First-principles data

crystal	space group	system	functional	remark	result	experiment
AlIn₂N₄Sc	R3m	-1% (0001) biaxial strain	GGA-PBEsol	-	volume 11.0 A^3/atom	-
GaMo₃	Cmmm	-	GGA-PBEsol	-	volume 15.3 A^3/atom	GaMo3 (Pm-3n): volume = 15.06 Å³/atom (40 K, diffraction)
CrCsF₆Na	Imma	-	PBE+U	-	E_f -2.88 eV atom⁻¹	-
C11b AlCr₂	I4/mmm	-	RPBE	-	DOS near EF (about ±0.2 eV) 0.899 states/eV per atom; avg. Fermi velocity vF 2.579 10⁵ m/s	-
MgO₃Zr	Cm	-1.2% (001) biaxial strain	r²SCAN	-	E_strain 3.328 meV/atom; mean in-plane stress (negative in compression) -3.542 GPa	-
C₂Si₅Sn	Cm	-1.5% (001) biaxial strain	MACE-MPA-0 (machine-learned potential)	-	E_strain 3.256 meV/atom; mean in-plane stress (negative in compression) -2.109 GPa	-
InN₄ScY₂	P2/m	-2.4% (001) biaxial strain	GGA-PBEsol	without LO-TO splitting	top zone-centre optical mode 600 1/cm	-
alpha-Ga2O3	R-3c	+1.2% biaxial strain in the (0001) plane	r²SCAN	-	E_strain 4.446 meV/atom; mean in-plane stress (negative in compression) 5.923 GPa	-
C₃NbTaTi	P3m1	-	LDA	-	volume 10.4 A^3/atom	-
BiLi₂NbO₆	R3̄	-	MACE-MPA-0+D3(BJ) (machine-learned potential)	without LO-TO splitting	top zone-centre optical mode 730 1/cm	-
YInN2	P4/nmm	-	PET-OMAD-S (machine-learned potential)	without LO-TO splitting	top zone-centre optical mode 590 1/cm	-
F₄MgZn	Cmmm	-	LDA	-	polycrystalline shear modulus in the Voigt-Reuss-Hill approximation 43.00 GPa; Young's modulus (Voigt–Reuss–Hill average) 115.5 GPa	-
AgFeO₂	Cmcm	-	vdW-DF-C09	-	theoretical VBM–CBM gap 0.00 eV	AgFeO2 (3-layer polytype, R-3m): optical gap = 1.82 eV (powder, diffuse reflectance)
CoFe₂Pb₅Tm₂	Ibam	-	GGA-PBE	-	a-axis lattice constant 10.33 angstrom; b lattice parameter 13.51 angstrom; unit-cell parameter c 6.532 angstrom	-
Hf₂O₈TiZr	P2	-	LDA	-	theoretical lowest direct bandgap 2.904 eV	-
Fe3NiO	Pm-3m	on the lattice of Fe3NiN	GGA-PBEsol	doubtful	density of states at the Fermi level 0.875 states/eV per atom; spin polarization near the Fermi level -82.70 %	-